1. Co<sub>2</sub>Ge (space group Pnma), +1% biaxial strain parallel to (010): DFT-PBE electronic DOS in a window of about ±0.4 eV centered on the Fermi energy 1.035 states/eV per atom, spin polarization near the Fermi level -21.03 %, largest local magnetic moment (spin contribution) 0.608 μB
2. Nb<sub>2</sub>CSi (space group R-3m): DFT-PBEsol (remark: without LO-TO splitting) top zone-centre optical mode 666 cm^-1
3. ordered AlAs<sub>0.5</sub>Sb<sub>0.5</sub> (space group P-4m2): DFT (LDA) formation energy per atom -0.28 eV/atom
4. ordered Ge<sub>0.25</sub>Si<sub>0.75</sub>O<sub>2</sub> (space group Pmmm), +1.6% biaxial strain parallel to (001): PET-OMAD-S+D3(BJ) (machine-learned potential) mean atomic volume 8.4 Å3/atom
5. YLuSi<sub>2</sub>O<sub>7</sub> (space group C2), under 4.5 GPa pressure: DFT-PBEsol ε(0) 9.0
6. W3MoS8 (space group P-6m2), +1% uniaxial strain along [1-100]: CHGNet 0.3.0+D3(BJ) (machine-learned potential) (remark: without LO-TO splitting) top zone-centre optical mode 424 cm^-1
7. ZrHf2S4Se2 (space group P3m1), +0.5% biaxial strain in the (0001) plane: PBE+D3(BJ) perpendicular strain ε<sub>⊥</sub> along the (0001) normal -0.204 %
8. ordered ZnS<sub>0.8</sub>Se<sub>0.2</sub> (space group R3m), uniaxial [0001] strain of -1%: DFT-PBEsol mean ε<sub>trans</sub> 0.251 %
9. H<sub>2</sub>TaNbO<sub>6</sub> (space group R-3): DFT-PBEsol formation energy per atom -2.03 eV/atom
10. MnFePtNi (space group Pmmm), -1.5% biaxial strain parallel to (010): DFT-PBEsol (remark: not the ground state) net magnetization 1.36 Bohr magnetons per atom
11. 24R-SiC, under 16 GPa pressure: GFN1-xTB (tight binding) electron band mass 0.59 mₑ; vs observed: SiC (phase not stated) at ambient pressure: electron mass 0.6 m_e
12. Ge3N4 (space group I-43d), +1.2% uniaxial strain along [110]: DFT-PBEsol mean atomic volume 11.4 Å3/atom
13. Nb (space group Fm-3m): DFT-PBE (remark: doubtful: the cell is unstable against strain in DFT) elastic stiffness constant C<sub>11</sub> -16.76 GPa, elastic stiffness constant C<sub>12</sub> 254.6 GPa, elastic stiffness constant C<sub>44</sub> -50.36 GPa
14. BeZnTe<sub>2</sub> (space group P3m1): AM05 electron band mass 0.34 mₑ
15. NiSi<sub>2</sub> (space group I4/mcm), +1.6% biaxial strain parallel to (001): DFT-PBEsol cell parameter a 5.596 Å, c-axis lattice parameter 4.802 Å, theoretical density 5.075 g/cm3, average nearest-neighbor distance 2.423 Å, smallest first-neighbour distance of nickel 2.401 Å, longest Ni bond length in the first coordination shell 2.433 Å; vs observed: unstrained NiSi2 (cubic, Fm-3m): density 4.83 g/cm³ (298 K)
16. Ga7AlAs8 (space group P-4m2): DFT-PBEsol theoretical density 5.099 g/cm3, average nearest-neighbor distance 2.451 Å, cell parameter a 4.006 Å, c-axis lattice parameter 22.62 Å, mean distance d<sub>avg</sub> of the 4 nearest atoms from the As site 2.451 Å
17. CsLuAg8Sb4 (space group C2/m): DFT-r2SCAN electronic DOS in a window of about ±0.4 eV centered on the Fermi energy 0.202 states/eV per atom
18. BaSn<sub>5</sub> (space group P6/mmm): MACE-MPA-0 (machine-learned potential) mean atomic volume 30.3 Å3/atom
19. ordered MgS<sub>0.5</sub>Se<sub>0.5</sub> (space group P-4m2): PET-OMAD-S+D3(BJ) (machine-learned potential) VRH shear modulus G 13.15 GPa, Hill-averaged Young's modulus 36.53 GPa, elastic stiffness constant C<sub>11</sub> 78.55 GPa, elastic stiffness constant C<sub>12</sub> 36.62 GPa, elastic stiffness constant C<sub>13</sub> 49.90 GPa, elastic stiffness constant C<sub>33</sub> 62.10 GPa
20. Ta<sub>3</sub>WO<sub>8</sub> (space group Immm), under 20 GPa pressure: PET-OMat-S (machine-learned potential) mean atomic volume 11.3 Å3/atom
21. ordered In<sub>0.25</sub>Ga<sub>0.75</sub>Te (space group P3m1): PBE+D3(BJ) (remark: doubtful: the gap is so narrow that the bands may be inverted) directional harmonic mean hole mass ⟨1/m<sub>h</sub>*⟩⁻¹ 0.083 mₑ
22. GaTe (space group P6<sub>3</sub>/mmc), cell parameters taken from GaSe: PBE+D4 electronic DOS in a window of about ±0.2 eV centered on the Fermi energy 0.051 states/eV per atom
23. ordered Sn<sub>1.5</sub>Ge<sub>2.5</sub>C (space group Imm2), +3% biaxial strain parallel to (001): DFT-PBE (remark: doubtful: the k-mesh, or the interpolation on it, may be too coarse) electronic DOS in a window of about ±0.2 eV centered on the Fermi energy 0.204 states/eV per atom
24. L11 CoPt (space group R-3m), spins ferromagnetic: r2SCAN+rVV10 formation energy per atom -0.06 eV/atom; vs observed: CoPt (P4/mmm): formation enthalpy -25 kJ/mol (thermochemical compilation)